Computed values

GGA-PBEsol gives La2PdSi6 [Amm2, no. 38] an electronic density of states near the Fermi level (within about 0.2 eV) of 0.356 states/eV per atom.
GGA-PBE gives CoNiAl2 [P4/mmm, no. 123] an electronic density of states near the Fermi level (within about 0.2 eV) of 0.569 states/eV per atom and an avg. Fermi velocity v_F of 3.787 10⁵ m/s.
HSE gives Cs2CoSiO4 [Cmc2_1, no. 36] (in the ferromagnetic phase) a magnetic moment of 0.38 μB/atom.
PET-OMAD-S (machine-learned potential) predicts that ZrNbCN [P4mm, no. 99] (biaxial ε_∥ = -1.5%, (001) plane) has a volume of 11.2 Å³ per atom.
GGA-PBE gives ordered Ru2Ge0.5Si0.5 [P-6m2, no. 187] a magnetic moment of 0.23 μB/atom.
PET-OMat-S (machine-learned potential) predicts that B2 TiFe (biaxial ε_∥ = +1.2%, (001) plane) has a volume of 13.1 Å³ per atom. As measured, unstrained TiFe (Pm-3m) has a volume of 13.18 Å³/atom (diffraction).
GGA-PBE predicts that PbTi2SnSe6 [P4/mmm, no. 123] (remark: doubtful) has an electronic density of states near the Fermi level (within about 0.2 eV) of 0.471 states/eV per atom.
GGA-PBE predicts that Ta2O5 (tantalum pentoxide) [Cmmm, no. 65] (biaxial ε_∥ = +3%, (001) plane) has a volume of 15.0 Å³ per atom. When unstrained Ta2O5 (Pmmm) is measured, the volume is 12.73 Å³/atom (diffraction).
GGA-PBEsol gives Sc3TaO7 [C222_1, no. 20] (biaxial ε_∥ = +1.6%, (010) plane) an electron effective mass m* of 1.41 m_0.
vdW-DF gives TiVC2 [R-3m] (-2% biaxial strain in the (11-20) plane) an electronic density of states near the Fermi level (within about 0.2 eV) of 0.405 states/eV per atom and an avg. Fermi velocity v_F of 4.125 10⁵ m/s.
PBE0@PBE gives a sheet of SnGeHf2O6 (+1% biaxial strain in its plane) a computed E_gap of 5.08 eV.
GGA-PBEsol predicts that AgCu2Sn [Amm2, no. 38] (biaxial ε_∥ = +1.5%, (100) plane) (remark: doubtful) has an out-of-plane strain ε_⊥ for the (100) orientation of -1.716 %.
vdW-DF-cx gives MoP [P-6m2] (-3% biaxial strain in the (10-10) plane) a computed E_gap of 0.00 eV. As measured, unstrained MoP (P-6m2) has a band gap of 0 eV (a metal, no gap).
PET-OMat-S (machine-learned potential) gives TlLuTe2 [R-3m, no. 166] (constrained to the TlSbTe2 lattice) a Voigt–Reuss–Hill shear modulus of 17.88 GPa, a Hill-averaged Young's modulus of 44.49 GPa, an elastic stiffness constant C11 of 53.28 GPa, an elastic stiffness constant C12 of 14.84 GPa, an elastic stiffness constant C13 of 20.13 GPa and an elastic stiffness constant C33 of 44.09 GPa.
r²SCAN predicts that Cd3SSe2 [Cm, no. 8] (-1.5% strain applied along the [001] axis) has a directional harmonic mean hole mass ⟨1/m_h*⟩⁻¹ of 0.337 m_0, an E_strained − E_unstrained of 1.249 meV atom⁻¹ and a uniaxial normal stress (compression negative) of -0.861 GPa.
LDA predicts that ZrGeO4 (zirconium germanate) [Cmmm, no. 65] (+3% strain applied along the [100] axis) has an E_strained − E_unstrained of 10.06 meV atom⁻¹ and a uniaxial normal stress (compression negative) of 9.829 GPa.